Within MACE-MPA-0 (machine-learned potential), TiNb2Al2 [P4/mbm] is found to have a bulk modulus of 183 GPa.
Within MACE-MPA-0 (machine-learned potential), PdPtNi2GeSi [P4mm] is found to have a bulk modulus of 167 GPa.
Within PET-OMat-S (machine-learned potential), ZrTi3Fe2Al6 [R3m] is found to have a bulk modulus of 121 GPa.
TaTi2AlB [P4/mmm] was studied in PET-MAD-S 1.6 (machine-learned potential), where its bulk modulus equals 161 GPa.
Within PET-OMat-S (machine-learned potential), Sc2Cu3Ga [R-3m] is found to have a bulk modulus of 98 GPa.
Within PBEsol, CuIn3P2Te2 [P-4m2] is found to have a bulk modulus of 58 GPa.
LiRuCl6 [P-1] was studied in PBEsol, where its bulk modulus equals 20 GPa.
Within SevenNet-0 (machine-learned potential), Ta6PtSn [Pm-3] is found to have a bulk modulus of 205 GPa.
NaMnSe2 [I-4m2] was studied in PET-OMat-S (machine-learned potential), where its bulk modulus equals 33 GPa.
dinickel boride [C2/m] was studied in SevenNet-0 (machine-learned potential), where its bulk modulus equals 222 GPa. In the lab, Ni2B (I4/mcm) shows a bulk modulus of 236.8 GPa (powder, high-pressure X-ray diffraction).
Within PBEsol, MoVB4 [P6/mmm] is found to have a bulk modulus of 312 GPa.
Within PBEsol, Zr2NbSi2 [P4/mbm] is found to have a bulk modulus of 163 GPa.
Within PBEsol, Hf6W3PdAu2 [Cmmm] is found to have a bulk modulus of 172 GPa.
Within PBEsol, SnHfF6 [Fm-3m] is found to have a bulk modulus of 56 GPa.
Zr4CuPd3Al4 [P2/m] was studied in PBEsol, where its bulk modulus equals 144 GPa.
ZrOHI [R-3m] was studied in MACE-MPA-0+D3(BJ) (machine-learned potential), where its bulk modulus equals 43 GPa.